First-principles data

compound  space group  system  experimental value  method  remark  result
MoWS2Se2  P3m1  -  MoWS2Se2 (alloy, P63/mmc): optical gap 1.74 eV (nanostructure, UV-Vis absorbance)  PBE+D3(BJ)  -  calculated electronic band gap 0.6 eV
KNaAl2Te4  I422  +1.5% uniaxial strain along [001]  -  PET-OMAD-S (machine-learned potential)  without LO-TO splitting  top zone-centre optical mode 328 cm⁻¹
tricobalt nitride  P6322  -  -  GGA-PBE  -  magnetic moment per atom 0.7 μB/atom
RbCaBr2I  Pmma  ε_[001] = +1.2%, uniaxial  -  PET-OMat-S+D3(BJ) (machine-learned potential)  -  elastic strain energy 0.424 meV per atom; σ_uniaxial (tensile > 0) 0.279 GPa
ScGa2AlN4  P-42m  -  -  GGA-PBEsol  -  calculated electronic band gap 2.5 eV
Cs2YAgF6  Fm-3m  +1.5% biaxial strain in the (110) plane  -  r²SCAN  -  ε(0) 11
L10 PdPt  P4/mmm  -  -  EAM (force field)  -  K_0 269 GPa
cubic barium metatitanate  Pm-3m  +1.8% shear, axes [001] and [110]  unstrained BaTiO3 (phase not stated): electron mass 10 m_e (smallest effective mass, slightly oxygen-deficient)  r²SCAN  doubtful: the result may have an error that comes from the set-up or the analysis  m_e* 0.65 m_e
Mn  Fm-3m  -  Mn (I-43m): bulk modulus 131 GPa (powder, X-ray diffraction in a diamond anvil cell to 42 GPa)  MEAM (force field)  -  K_0 136 GPa
gold monoselenide  Fm-3m  -  -  PBE+D3(BJ)  -  density of states within about 0.2 eV of the Fermi energy 0.469 states/eV per atom; energy relative to the C2/m (form 1) phase 84.53 meV per atom
InGaNAs  P3m1  -  -  GGA-PBE  doubtful  average v_F 3.488 10⁵ m/s
ordered Na2S0.5Se0.5  Amm2  -  -  r²SCAN  -  atomic volume 21 Å3/atom
Ga3AlPAs3  R3m  biaxial ε_∥ = +2%, (0001) plane  -  GGA-PBEsol  -  hole effective mass m_h* harmonically averaged over directions 0.123 m_e; elastic strain energy 8.518 meV per atom; average in-plane stress (tensile positive) 3.093 GPa
tetraiodogermane  P-43m  -  -  rev-vdW-DF2  -  lowest optical-branch frequency at the BZ center (negative for an imaginary mode) 43.97 cm⁻¹
TiVO4  I-4m2  relaxed from F222  -  GGA-PBEsol  -  density of states within about 0.2 eV of the Fermi energy 0.515 states/eV per atom; spin polarization P close to the Fermi level 88.85 %; largest single-site spin moment (m_max) 0.720 μB; structural energy difference relative to the Pmn21 form -36.50 meV per atom
Ti2CrN3  P-3m1  +6.75% shear, axes [1-100] and [0001]  -  PET-OMat-S (machine-learned potential)  -  elastic strain energy 19.62 meV per atom; shear stress 10.22 GPa
CoPt2Ni  P3m1  biaxial ε_∥ = -1.5%, (0001) plane  -  GGA-PBEsol  -  atomic volume 13 Å3/atom
Pt4Na7Sb  R3  -  -  PET-MAD-S 1.6 (machine-learned potential)  -  c11 21.86 GPa; c12 18.29 GPa; c13 18.43 GPa; c33 41.98 GPa; c44 6.88 GPa
diantimony trisulfide  -  sheet  -  r²SCAN+D4  -  electron affinity 4.7 eV
gallium mononitride  Fm-3m  at the lattice parameters of ScN  unstrained GaN (P63mc): shear modulus 118 GPa, Young's modulus 295 GPa (nanoindentation); unstrained GaN (wurtzite, P63mc): Poisson's ratio 0.23  GGA-PBE  -  shear modulus (VRH average) 62.26 GPa; polycrystalline Young's modulus (Hill) 150.1 GPa; c11 103.1 GPa; c12 75.86 GPa; c44 148.5 GPa; Poisson's ratio from the Hill-averaged bulk and shear moduli 0.205
beta-hafnium chloronitride  -  biaxial ε_∥ = +0.8%, (0001) plane  unstrained HfNCl (R-3m): highest zone-centre phonon 633 cm⁻¹ (Raman spectroscopy)  PBE+D3(BJ)  without LO-TO splitting  top zone-centre optical mode 607 cm⁻¹
Zr2TiSiO8  I-4m2  -  -  rigid-ion Morse (force field)  -  atomic volume 12 Å3/atom
hcp Au  P63/mmc  -0.5% biaxial strain in the (11-20) plane  -  GGA-PBE  without LO-TO splitting  top zone-centre optical mode 133 cm⁻¹
ordered Al0.25Ga0.75P  P-43m  biaxial ε_∥ = +2.4%, (001) plane  -  GFN1-xTB (tight binding)  -  atomic volume 23 Å3/atom
LaIn3  Pm-3m  -  -  GGA-PBE  -  atomic volume 28 Å3/atom
In2Ga2Al3Sb7  I-4m2  -  -  r²SCAN  -  heat of formation -0.2 eV/atom
β-quartz silicon(IV) oxide  -  -  SiO2 (phase not stated): formation enthalpy -911 kJ/mol  GGA-PBEsol  -  heat of formation -2.9 eV/atom
MgZnSnSe4  I-4  +2.25% shear, axes [001] and [100]  -  GGA-PBEsol  -  hole effective mass m_h* harmonically averaged over directions 0.360 m_e; elastic strain energy 1.041 meV per atom; shear stress 0.560 GPa
WMo2SnTe8  -  sheet, +2.25% in-plane uniaxial strain perpendicular to the shortest lattice vector  -  PBE+D3(BJ)  -  lateral strain ε_lat (in-plane) -0.574 %
TaNb3As2N2  Pmm2  -  -  rSCAN  -  density of states within about 0.2 eV of the Fermi energy 0.142 states/eV per atom
TiZrGe2  P-6m2  -  -  GGA-PBEsol  without LO-TO splitting  top zone-centre optical mode 311 cm⁻¹
HfVCSi  R3m  at a pressure of 10 GPa  -  GGA-PBEsol  -  cell parameter a 3.031 angstrom; lattice parameter c 19.16 angstrom; calculated density 8.808 g/cc; average nearest-neighbor distance 2.202 angstrom; shortest Si–neighbor distance in the first coordination shell 2.553 angstrom; longest Si–neighbour distance in the first coordination sphere 3.031 angstrom